At the r2SCAN+rVV10 level, Ba4AsSeBr2 (P2/m) shows an E_form of -2.04 eV atom⁻¹. At the r2SCAN level, VRu4Ge3 (I4/mmm) shows an E_form of -0.29 eV atom⁻¹. According to r2SCAN, NaSr2MnH6 (Fm-3m) has an E_form of -0.43 eV atom⁻¹. At the r2SCAN level, F8 Ge1 K2 Na1 (P-1, #2) shows an E_form of -2.69 eV atom⁻¹. At the r2SCAN+U level, CsPu2Cl11 (Ibam) shows an E_form of -1.70 eV atom⁻¹. According to r2SCAN, Ca1 Ge2 O6 Sn1 (C2/c, #15) has an E_form of -2.01 eV atom⁻¹. At the r2SCAN level, Hf3Ti2Ir3 (P63/mcm) shows an E_form of -0.90 eV atom⁻¹. According to r2SCAN+rVV10, C14H15FeNO2 (P21, #4) has an E_form of -0.11 eV atom⁻¹. According to r2SCAN, Ac1 La1 P2 Pd2 (P-3m1, #164) has an E_form of -1.41 eV atom⁻¹. According to r2SCAN, Hf4 Sc3 Zr2 (P-1, #2) has an E_form of 0.03 eV atom⁻¹. At the r2SCAN+U+rVV10 level, Rb3Na3MnBr8 (R-3m) shows an E_form of -1.74 eV atom⁻¹. At the r2SCAN level, CaRu4Si2 (Cmmm) shows an E_form of -0.49 eV atom⁻¹. At the r2SCAN+U level, Ca1 Co1 La2 O6 (P21/c, #14) shows an E_form of -2.87 eV atom⁻¹. According to r2SCAN, Cr2 Mn1 Se6 Ti1 (R3, #146) has an E_form of -0.93 eV atom⁻¹. At the r2SCAN level, calcium sulfide (P63/mmc, #194) shows an E_form of -2.37 eV atom⁻¹. In the lab, CaS (Fm-3m) shows a formation enthalpy of -480 kJ/mol (298 K). According to r2SCAN, Cu2 O5 Se1 (C2/c, #15) has an E_form of -0.64 eV atom⁻¹. At the r2SCAN level, W7Mo5 (C2/m) shows an E_form of 0.00 eV atom⁻¹. At the r2SCAN level, Ag4 Ba1 F12 (Im-3m, #229) shows an E_form of -1.77 eV atom⁻¹. According to r2SCAN+rVV10, C6H15CdN9O3 (Cc, #9) has an E_form of -0.28 eV atom⁻¹. At the r2SCAN level, lead fluoroberyllate (I41/amd, #141) shows an E_form of -3.03 eV atom⁻¹. At the r2SCAN level, Al1 F6 Hg1 Tl1 (Imma, #74) shows an E_form of -2.71 eV atom⁻¹. At the r2SCAN level, CaCuSn2 (Cmcm) shows an E_form of -0.34 eV atom⁻¹. At the r2SCAN level, Ga1 In7 Mg4 (P-1, #2) shows an E_form of -0.07 eV atom⁻¹. According to r2SCAN, In2 Mg3 Sn3 (Immm, #71) has an E_form of -0.05 eV atom⁻¹. At the r2SCAN level, Li1 O4 Rb1 Se1 (P63, #173) shows an E_form of -1.56 eV atom⁻¹. At the r2SCAN+rVV10 level, C22H28I4N4O2PtS2 (P-1, #2) shows an E_form of -0.17 eV atom⁻¹. At the r2SCAN level, TiNi9In2 (P4/mmm) shows an E_form of -0.19 eV atom⁻¹. According to r2SCAN, Ge1 Ru4 V3 (Pmmm, #47) has an E_form of -0.34 eV atom⁻¹. At the r2SCAN level, Ba3 H6 In2 O18 P6 (R-3, #148) shows an E_form of -2.17 eV atom⁻¹. According to r2SCAN+rVV10, Cl7 Cu10 O16 Pb2 Se4 (Cm, #8) has an E_form of -0.90 eV atom⁻¹. At the r2SCAN level, Mo1 Ni1 Ru1 (Cmcm, #63) shows an E_form of -0.01 eV atom⁻¹. At the r2SCAN level, Co2 Pd1 Ta1 (P4/mmm, #123) shows an E_form of -0.14 eV atom⁻¹.